1. Au-Ag-Al compound Au8Ag3Al2 (Cmmm, orthorhombic), (010) surface plane, film thickness 22.4 Å: r2SCAN+SOC calculated electronic band gap 0.00 eV
2. CuAu-ordered GaAs0.5Sb0.5: HSE06 calculated electronic band gap 0.66 eV; vs observed: GaAs0.5Sb0.5 (alloy, F-43m): band gap = 0.81 eV
3. Pd-Cu-In compound Pd4CuIn3 (P4/mmm, tetragonal): r²SCAN calculated electronic band gap 0.00 eV
4. CsHSe(100) slab (P2_1/m, monoclinic), film thickness 9.5 Å: mBEEF calculated electronic band gap 3.21 eV
5. CaNiIn2 (Cmcm), (001) surface, 3.8 Å film: HSEsol calculated electronic band gap 0.00 eV
6. manganese beryllium telluride (MnBeTe2) (Cm, monoclinic): HSE06 (remark: not the ground state) calculated electronic band gap 1.73 eV
7. Hf-Ag-Zn compound HfAgZn (P-6m2, hexagonal), (11-20) surface plane, film thickness 6.8 Å: PBEsol calculated electronic band gap 0.00 eV
8. SnCa2SiO6 (C2/m, monoclinic): B3LYP calculated electronic band gap 4.80 eV
9. Hf3S2SeTe3 (R3): HSEsol calculated electronic band gap 0.26 eV
10. Ag-Cu compound AgCu9 (C2/m, monoclinic), (100) surface plane, film thickness 16.2 Å: HSE06 calculated electronic band gap 0.00 eV
11. tantalum molybdenum tungsten boride (Ta3MoW4B4) (Amm2, orthorhombic): r²SCAN calculated electronic band gap 0.00 eV
12. BiSb7S12 (Pm): HSE06+D3 calculated electronic band gap 1.85 eV
13. Mn-Pd-Ga compound MnPdGa2 (P4/mmm, tetragonal), (110) surface plane, film thickness 3.9 Å: HSE12s calculated electronic band gap 0.00 eV
14. Ag5Au3CuSn2 (Cm): SG4 calculated electronic band gap 0.00 eV
15. Pd-Zn-Al compound Pd5Zn4Al (P4/mmm, tetragonal), (110) surface plane, film thickness 8.8 Å: HSE06 calculated electronic band gap 0.00 eV
16. titanium indium sulfide (Ti3InS6) (R-3, rhombohedral), (11-20) surface plane, film thickness 5.8 Å: HSE06 (remark: doubtful) calculated electronic band gap 0.37 eV
17. TaHfS2Se2 (Cm, monoclinic), 2D slab, 1-layer: OFR2 calculated electronic band gap 0.00 eV
18. CaLaPTe (R3m), (11-20) surface, 19.5 Å film: HSE12 calculated electronic band gap 1.49 eV
19. Mo6Ni7 (R-3m), (10-11) surface, 12.1 Å film: HSE06 calculated electronic band gap 0.00 eV
20. NbK3O2SeS (Cm, monoclinic): DSH calculated electronic band gap 5.45 eV
21. BeGeN2 (Pna2_1, orthorhombic): LDA calculated electronic band gap 3.76 eV; vs observed: BeGeN2 (Pmc21): band gap = 4.9 eV (powder, diffuse reflectance)
22. indium bromide (InBr3) (C2/m, monoclinic), 2D slab, 1-layer: GW (G0W0 from PBEsol) calculated electronic band gap 5.52 eV
23. FrGaP (Immm): HSE06 (remark: doubtful) calculated electronic band gap 0.31 eV
24. ordered Ta1.5Nb1.5Pt(10-10) slab (R32, rhombohedral), film thickness 4.2 Å: HSE06 calculated electronic band gap 0.00 eV